Calculated properties

Formula & Space group & System & Theory & Remark & Calculated energy band gap [eV] & measured \\
\hline
orthorhombic NiFeF$_4$ & Cmmm & - & LDA+U & doubtful: the cell isn't fully relaxed & 0.00 & - \\
Zr$_2$CSn MAX phase & - & - & rev-vdW-DF2 & - & 0.00 & - \\
BaFe2HfO6 & P4/mmm & - & DFT (r2SCAN) & - & 0.00 & - \\
CaBaSn$_2$O$_6$ & P4/mmm, tetragonal & - & DFT (PBE) & - & 0.83 & - \\
trigonal GaInCu$_2$O$_4$ & P$\bar{3}$m1 & - & hybrid DFT (HSE06) & - & 1.87 & - \\
orthorhombic AlSc$_2$N$_3$ & Immm & (001) biaxial strain, ε = -3% & r2SCANh & - & 1.30 & - \\
galena (PbS) & Fm-3m & -1.5% uniaxial strain along [001] & GW (G0W0 from PBE) & - & 0.56 & unstrained PbS (Fm-3m): band gap = 0.41 eV (powder, diffuse reflectance) \\
CsCuBr3 & P63/mmc & - & WC & - & 0.00 & CsCuBr3 (orthorhombic, face-sharing octahedral dimers, C2221): band gap = 1.8 eV (powder, 300 K, diffuse reflectance UV-Vis) \\
trigonal Ni$_8$NbTa$_3$ & P3m1 & shear strain of +1.5% between the [0001] and [1$\bar{1}$00] directions & DFT (r2SCAN) & - & 0.00 & - \\
Ni3Si & Pm-3m & +1% biaxial strain in the (001) plane & WC & - & 0.00 & unstrained Ni3Si (Pm-3m): band gap = 0 eV (metallic, no gap) \\
rhombohedral tin(IV) oxide & R32 & - & hybrid DFT (HSE06) & - & 3.72 & SnO2 (tetragonal, P42/mnm): band gap = 3.6 eV \\
tetragonal MgNaAs & P4/nmm & (001) biaxial strain, ε = -1.5% & GW (G0W0 from PBE) & - & 1.74 & - \\
ZrVCN & P4/mmm & on the lattice of ZrNbCN & DFT (PBEsol) & - & 0.00 & - \\
Ga3Al2As4Bi & R3m & - & hybrid DFT (HSE06) & doubtful: the step to a band edge, which was taken from another method's bands, may not hold here & 0.00 & - \\
PHF2 & P212121 & -2.25% biaxial strain in the (001) plane, other dimensions held & HSE06@PBE & - & 4.00 & - \\
HfF2I2 & Cmmm & - & PBE+D3(BJ) & - & 1.42 & - \\
α-CsReO4 & I41/amd & - & PBE0 & - & 6.47 & - \\
cubic trilithium bismuthide & Fm$\bar{3}$m & - & GW (G0W0 from PBE) & - & 0.97 & band gap = 0.7 eV (thermal gap) \\
monoclinic GeSi$_2$N$_4$ & Pm & - & HSE06@PBE & - & 5.02 & - \\
monoclinic AlGaInP$_3$ & Cc & - & DFT (PBE) & - & 1.56 & - \\
MgTiO3 & R3m & - & hybrid DFT (HSE06) & - & 3.71 & MgTiO3 (geikielite, R-3): band gap = 3.7 eV \\
rhombohedral Ru$_{11}$Mo & R32 & -0.5% [1$\bar{1}$00] uniaxial strain & vdW-DF & - & 0.00 & - \\
trigonal MoWSe$_3$Te & P3m1 & - & rSCAN & - & 0.76 & - \\
R-diniobium pentoxide & C2/m & - & GW (G0W0 from PBE) & - & 3.59 & Nb2O5 (Pbam): band gap = 3.35 eV (powder, diffuse reflectance) \\